According to DFT-r2SCAN, RbTlTe2 (I-4m2) has a mean atomic volume of 39.7 Å³/atom.

At the DFT-r2SCAN level, CaMgSn (F-43m) shows a mean atomic volume of 28.4 Å³/atom. Experiment gives CaMgSn (Pnma) a volume of 26.68 Å³/atom (diffraction).

At the r2SCAN+rVV10 level, titanium(IV) oxide-B shows a mean atomic volume of 11.8 Å³/atom. As measured, TiO2 (P42/mnm) has a volume of 10.41 Å³/atom (diffraction).

At the DFT-r2SCAN level, Zn3Ga2Te2O12 (P1) shows a mean atomic volume of 11.7 Å³/atom.

According to r2SCAN+U, RbBaCrO4 (Ama2) has a mean atomic volume of 18.9 Å³/atom.

According to r2SCAN+U, magnesium metavanadate (I4/mmm) (no spin) has a mean atomic volume of 27.6 Å³/atom. As measured, MgV2O6 (C2/m) has a volume of 11.28 Å³/atom (diffraction).

At the DFT-r2SCAN level, Sr4Ni2Ti2O11 (I4/mmm) shows a mean atomic volume of 11.9 Å³/atom.

According to DFT-r2SCAN, YPt5Al2 (I4/mmm) has a mean atomic volume of 15.8 Å³/atom.

According to DFT-PBE, MnHfTa2O6 (P1) has a mean atomic volume of 11.8 Å³/atom.

According to DFT-r2SCAN, potassium strontium orthovanadate (Pnma) has a mean atomic volume of 15.4 Å³/atom. When it is measured, the volume is 15.30 Å³/atom (diffraction).

According to DFT-r2SCAN, MgMn2Ru (F-43m) has a mean atomic volume of 14.8 Å³/atom.

According to DFT-PBE, osmium ditelluride (Pa-3) has a mean atomic volume of 22.6 Å³/atom. In the lab, it shows a volume of 21.81 Å³/atom (diffraction).

According to r2SCAN+rVV10, La10Ru4I5 (Pm) has a mean atomic volume of 34.0 Å³/atom.

At the DFT-r2SCAN level, Zr2ON2 (Fddd) shows a mean atomic volume of 14.0 Å³/atom.

At the DFT-r2SCAN level, YFe4Co8 (I4/mmm) shows a mean atomic volume of 12.4 Å³/atom.

At the DFT-r2SCAN level, dipotassium hexafluorotitanate (Fm-3m) shows a mean atomic volume of 15.6 Å³/atom. As measured, K2TiF6 (P-3m1) has a volume of 14.63 Å³/atom (diffraction).

At the DFT-PBE level, Cs2MnSnTe4 (I-42m) shows a mean atomic volume of 40.7 Å³/atom. Measurements on Cs2MnSnTe4 (Fddd) find a volume of 41.67 Å³/atom (diffraction).

According to optB86b-vdW, NbSeS (R3m) has a mean atomic volume of 20.7 Å³/atom.

According to r2SCAN+rVV10, CaPdCl6 (P-31c) has a mean atomic volume of 25.8 Å³/atom.

At the DFT-HSE06 level, LiLuZnWO6 (R3) shows a mean atomic volume of 11.5 Å³/atom.

At the DFT-r2SCAN level, CaNb3O6 (P6_322) shows a mean atomic volume of 13.4 Å³/atom.

At the DFT-HSE06 level, CaTcO3 (Pnma) shows a mean atomic volume of 11.5 Å³/atom. Experimentally, it has a volume of 11.53 Å³/atom (4 K, diffraction).

According to r2SCAN+rVV10, cobalt monoarsenide (Pnma) has a mean atomic volume of 13.1 Å³/atom. Experimentally, CoAs (Pnma) has a volume of 13.52 Å³/atom (diffraction).

At the r2SCAN+rVV10 level, KCrBr3 (Cc) shows a mean atomic volume of 28.5 Å³/atom.